Ca$_{6}$GaN$_{5}$ (#193) by DFT-PBEsol → theoretical smallest direct gap 0.876 eV
Pb$_{3}$Zr$_{2}$TiO$_{9}$ (#6) by DFT-PBE → theoretical smallest direct gap 2.792 eV
Zn$_{3}$Te$_{2}$S (#36) by HSE06@PBE → theoretical smallest direct gap 2.412 eV
MgCd$_{2}$SnO$_{4}$ (#38) by optB86b-vdW → theoretical smallest direct gap 0.609 eV
Ba$_{3}$Al$_{2}$HfO$_{8}$ (#8) by PBE+U → theoretical smallest direct gap 3.190 eV
InAlP$_{2}$ (#8) by DFT-PBE → theoretical smallest direct gap 1.637 eV [measured: In0.5Al0.5P (zincblende random alloy, F-43m): smallest direct gap = 2.6 eV (film, low-temperature optical absorption)]
BaSrFeH$_{6}$ (#216), using the BaCaFeH$_{6}$ cell parameters by DFT (LDA) → theoretical smallest direct gap 1.210 eV
GeSn$_{4}$S$_{2}$Te$_{3}$ (#107), at 1 GPa by LAK (remark: doubtful: the gap is so narrow that the bands may be crossed or inverted) → theoretical smallest direct gap 0.183 eV
MgHgZnS$_{3}$ (#156) by GW (G0W0 from PBE) → theoretical smallest direct gap 1.599 eV
CdZn$_{3}$O$_{4}$ (#8) by HSE06@PBE → theoretical smallest direct gap 1.922 eV [measured: CdZn3O4 (alloy, P63mc): band gap = 2.46 eV (film, near-band-edge luminescence)]
ScAlBi2 (R3m) by hybrid DFT (HSE06) → theoretical smallest direct gap 0.890 eV
cubic perovskite PbSnO$_{3}$ by HSE06@PBE → theoretical smallest direct gap 3.832 eV [measured: PbSnO3 (Fd-3m): band gap = 2.8 eV (powder, UV-vis diffuse reflectance)]
SiGe (R3m), +0.5% biaxial strain in the (0001) plane by PBE0 → theoretical smallest direct gap 1.671 eV
BaSrTi$_{2}$O$_{6}$ (#8), shear strain of +1.8% between the [100] and [010] directions by DFT-PBE → theoretical smallest direct gap 2.620 eV [measured: BaSrTi2O6 (alloy, Pm-3m): smallest direct gap = 3.96 eV (film, optical transmittance)]
WMoS$_{4}$, free-standing 2D crystal, strained +1% along both in-plane axes by DFT (r2SCAN) → theoretical smallest direct gap 1.712 eV
AgNbO$_{3}$ (#127), -2% equibiaxial strain in (001) by DFT-PBE → theoretical smallest direct gap 0.792 eV [measured: AgNbO3 (Pbcm): optical gap = 2.8 eV (roughly, at an unstated temperature, by optical absorption, on a polycrystal)]
Na2Bi2S3Se (Imm2) by HSE06@PBE → theoretical smallest direct gap 1.243 eV
Cu$_{2}$CN$_{2}$ (#139) by DFT-PBEsol → theoretical smallest direct gap 1.270 eV
AlHf2VO8 (I-4), +3.6% biaxial strain in the (001) plane, other dimensions held by DFT-PBE → theoretical smallest direct gap 1.638 eV
CsBiO$_{2}$ (#15), using the RbBiO$_{2}$ cell parameters by PBEsol0 → theoretical smallest direct gap 3.888 eV
HfSi3O8 (C2), on the lattice of GeSi3O8 by hybrid DFT (HSE06) → theoretical smallest direct gap 6.993 eV
MgZnO2 (R-3m), -1% biaxial strain in the (0001) plane by HSE06@PBE → theoretical smallest direct gap 5.231 eV [measured: MgZnO2 (alloy, P63mc): band gap = 4.5 eV (film)]
InGaSe2, sheet by PBE0@PBE → theoretical smallest direct gap 3.110 eV
InGa$_{3}$O$_{6}$ (#8), (010)-plane biaxial strain: +1%, cell clamped out of plane by HSE06@PBE → theoretical smallest direct gap 3.367 eV [measured: In0.5Ga1.5O3 (alloy, monoclinic beta-Ga2O3 type (dominant), C2/m): band gap = 4.55 eV (film)]